Formula & Space group & Case & measured & Method & Result \\
\hline
K2NiF4-type Pr$_{2}$NiO$_{4}$ & - & - & - & r2SCAN+U & degree of spin polarisation of a current flowing in the best direction 0.0 %; largest altermagnetic splitting between spin-up and spin-down bands 0.00 eV; mean altermagnetic spin-splitting energy ⟨ΔE⟩ 0.000 eV \\
calcium nickel arsenide (CaNiAs) & No. 194 & - & - & DFT-r2SCAN & magnetization M 0.07 μB per atom \\
niobium molybdenum germanide (Nb$_{2}$MoGe$_{2}$) & No. 127 & spin-unpolarized & - & DFT-r2SCAN & cell volume per atom 16.2 Å3/atom \\
Na2TiTeO6 & R3 & - & - & r2SCANh & calculated direct gap E$_{g}$^dir 4.31 eV; mass per unit volume 4.30 g/cm^3; E$_{hull}$ (compound itself excluded from the hull) -40 meV atom⁻¹ \\
SnIF & No. 62 & - & - & r2SCAN+rVV10 & formation enthalpy -1.47 eV per atom \\
potassium lead antimonide (KPbSb) & No. 186 & - & - & DFT-HSE06 & calculated electronic band gap 0.63 eV \\
strontium zirconium nitride (Sr$_{4}$ZrN$_{4}$) & No. 63 & spin-unpolarized & - & DFT-PBE & formation enthalpy -0.75 eV per atom \\
Ca(OH)2 & Pca21 & - & - & r2SCAN+D3 & calculated direct gap E$_{g}$^dir 5.40 eV \\
lithium lutetium sulfide (LiLu$_{5}$S$_{8}$) & No. 12 & - & - & DFT-r2SCAN & magnetization M 0.00 μB per atom \\
HfGeTe4 & Cmc21 & - & - & r2SCAN+rVV10 & formation enthalpy -0.53 eV per atom \\
lanthanum zirconium arsenide (La$_{3}$ZrAs$_{5}$) & No. 193 & - & - & DFT-PBE & magnetization M 0.00 μB per atom \\
nickel manganese indium chloride (Ni$_{2}$MnIn$_{3}$Cl$_{9}$) & No. 65 & - & - & r2SCAN+U+rVV10 & mass per unit volume 4.03 g/cm^3 \\
potassium thallium silver sulfide (KTl$_{2}$Ag$_{3}$S$_{3}$) & No. 129 & - & - & DFT-HSE06 & calculated electronic band gap 1.37 eV \\
yttrium cobalt aluminum silicide (Y$_{3}$CoAl$_{3}$Si$_{2}$) & No. 189 & - & - & DFT-PBE & mass per unit volume 4.52 g/cm^3; E$_{hull}$ (compound itself excluded from the hull) -25 meV atom⁻¹; cohesive energy per atom 4.83 eV per atom; N(E$_{F}$) 0.29 per eV per atom \\
Y$_{6}$Ni$_{2}$Sn intermetallic & No. 71 & - & - & DFT-r2SCAN & calculated electronic band gap 0.00 eV \\
francium nickel chloride (Fr$_{2}$NiCl$_{4}$) & No. 63 & - & - & r2SCAN+U & formation enthalpy -1.72 eV per atom \\
sodium manganese molybdenum nitride (NaMnMoN$_{3}$) & No. 9 & - & - & a study of an altermagnet's splitting in HSE06 (with r2SCAN's k-mesh correction) & average altermagnetic splitting ⟨ΔE⟩ from HSE06 0.082 eV \\
SmSI & No. 166 & - & volume = 32.42 Å³/atom (diffraction) & DFT-PBE & cell volume per atom 36.2 Å3/atom \\
LiEuScTe3 & Cmcm & - & - & r2SCAN+rVV10 & G 21 GPa; Young's modulus (Y) 54 GPa \\
Mn3O(CN2)2 & R-3m & - & - & DFT-HSE06 & calculated direct gap E$_{g}$^dir 3.33 eV \\
Zr$_{8}$Mo$_{4}$O$_{16}$(PO$_{5}$)(PO$_{4}$)$_{7}$ & No. 1 & - & - & r2SCAN+U & magnetization M 0.00 μB per atom \\
Zr3B2 & P63/mmc & - & - & DFT-r2SCAN & formation enthalpy -0.59 eV per atom \\
Ir$_{3}$SeBr$_{7}$ & No. 156 & - & - & r2SCAN+rVV10 & cell volume per atom 25.1 Å3/atom \\
CoS4 & Pmmn & - & - & the learned potential PET-OMATPES, at its own relaxed structure and not DFT's & equilibrium volume predicted by a machine-learned interatomic potential 19.35 Å3/atom; MLIP formation energy of the MLIP-relaxed structure -0.235 eV per atom; E$_{hull}$ (ML potential only, no DFT relaxation) 38 meV atom⁻¹ \\